DFT results

formula  space group  experimental value  theory  remark  volume [Å³/atom]
alpha-BeSO<sub>4</sub>  -  volume 11.59 Å³/atom (diffraction)  PET-OMat (a learned potential that was trained on PBE), at its own relaxed structure and not DFT's  -  12.3
rock-salt CaS  Fm-3m  volume 23.03 Å³/atom (diffraction)  r2SCAN0  -  23.1
CdI2-type MgI<sub>2</sub>  P-3m1, #164  volume 34.18 Å³/atom (150 K, diffraction)  DFT-LDA  -  32.1
pyrite-type SiAs2  Pa-3  volume 18.21 Å³/atom (diffraction)  HSEsol  -  17.8
Magnéli phase Ti<sub>4</sub>O<sub>7</sub>  -  volume 10.56 Å³/atom (diffraction)  optB88-vdW  -  10.6
GdIn3  Pm-3m  -  optB88-vdW  -  25.3
Ni3Sn-type Sc<sub>3</sub>In  -  volume 23.13 Å³/atom (diffraction)  rev-vdW-DF2  -  22.6
LiEuPSe<sub>4</sub>  Ama2, #40  -  B3LYP  -  30.2
BiCuOSe  P4/nmm, #129  -  LAK  -  18.4
Lu<sub>2</sub>O<sub>3</sub> (lutetium oxide)  Ia-3, #206  volume 14.04 Å³/atom (diffraction)  B3LYP  -  14.4
yuanjiangite (AuSn)  -  volume 22.35 Å³/atom (diffraction)  rVV10  -  24.7
AuCl3  P21/c  volume 26.81 Å³/atom (diffraction)  r2SCAN+D4  -  26.5
α-As2Te3  C2/m  volume 28.47 Å³/atom (diffraction)  RPBE  it relaxed far from the starting structure  42.6
zinc blende MgS  -  MgS (Fm-3m): volume 17.61 Å³/atom (diffraction)  HSE06+D3  -  21.9
Ba5Nb4O15  P-3m1  volume 14.28 Å³/atom (298 K, diffraction)  LAK  -  14.8
K2Si2O5  Cc  volume 15.15 Å³/atom (150 K, diffraction)  vdW-DF3-opt2  -  15.2